Simulation summary

- Cs2SnCl4Br2 [I4/mmm]: LDA V/N 29 Å³/atom
- monoclinic La₂Sn₂S₃OCl₂ [Pm, monoclinic]: HSE06 V/N 30 Å³/atom
- rhombohedral potassium niobate [R3m, rhombohedral]: r2SCAN+D3(BJ) V/N 13 Å³/atom [lab value: KNbO3 (P4mm): volume = 12.98 Å³/atom (diffraction)]
- B2PAs [P-4m2], at 12 GPa: SOGGA11 V/N 12 Å³/atom
- orthorhombic CsRhS₂ [Immm, orthorhombic]: r2SCAN V/N 29 Å³/atom
- monoclinic LaGa [P2₁/m, monoclinic]: HSE03 V/N 28 Å³/atom
- cubic titanium aluminide (TiAl) [Fd3̄m, cubic]: r2SCAN V/N 16 Å³/atom
- MgZn5S4Se2 [P3m1], +1% biaxial strain in the (0001) plane: PBEsol V/N 21 Å³/atom
- tetragonal ZrPtPd₂ [P4/mmm, tetragonal]: LDA V/N 15 Å³/atom
- monoclinic InGaSTe₂ [Cc, monoclinic]: LDA V/N 29 Å³/atom
- orthorhombic La₃As₂S [Immm, orthorhombic]: HSE06 V/N 28 Å³/atom
- monoclinic Sr₂MgCd₃In₂Sn₂ [C2, monoclinic]: PBEsol V/N 27 Å³/atom
- Sn4HgSeTe4 [R3m]: r2SCAN+rVV10 V/N 30 Å³/atom
- orthorhombic strontium zirconate (SrZrO₃) [Imma, orthorhombic]: PBEsol V/N 14 Å³/atom [lab value: SrZrO3 (Pnma): volume = 13.79 Å³/atom (diffraction)]
- orthorhombic V₂ZrN [Cmmm, orthorhombic]: PBEsol V/N 13 Å³/atom
- LuScCu2O4 [P-3m1]: MACE-MPA-0+D3(BJ) (machine-learned potential) V/N 14 Å³/atom
- rhombohedral In₄S₃SeTe₂ [R3m, rhombohedral]: rVV10 V/N 27 Å³/atom
- tetragonal CaZnGa₆ [P4/mmm, tetragonal]: r2SCAN V/N 19 Å³/atom
- rhombohedral Te₂As₂S [R3̄m, rhombohedral]: r2SCAN+D3(BJ) V/N 25 Å³/atom
- Ta3Tl [P4/mmm]: LDA V/N 18 Å³/atom
- orthorhombic CuInSTe [I2₁2₁2₁, orthorhombic]: PBEsol V/N 25 Å³/atom
- CaBi [P63/mmc], -0.8% biaxial strain in the (0001) plane: PBEsol V/N 33 Å³/atom
- SiSn [P63mc]: PBEsol V/N 27 Å³/atom
- tetragonal Cu₂SnGeAs₄ [I4̄, tetragonal]: r2SCAN V/N 22 Å³/atom
- ScIn3Se6 [R3]: SevenNet-l3i5 (machine-learned potential) V/N 26 Å³/atom
- tetragonal Sc₂AgIn [P4/mmm, tetragonal], at 1 gigapascals: HSE06 V/N 21 Å³/atom
- tetragonal La₄SnP [P4/mmm, tetragonal]: MS1 V/N 33 Å³/atom
- ZrAlSb2 [Amm2]: LDA V/N 22 Å³/atom
- Ta3C2 [R-3m]: TM V/N 13 Å³/atom
- HfTeH2 [R-3m]: optB88-vdW V/N 15 Å³/atom
- cubic NiCuTe [F4̄3m, cubic], at 15 gigapascals: HSE06 V/N 15 Å³/atom
- monoclinic CsNa₂TlCl₄ [P2/m, monoclinic]: r2SCAN V/N 29 Å³/atom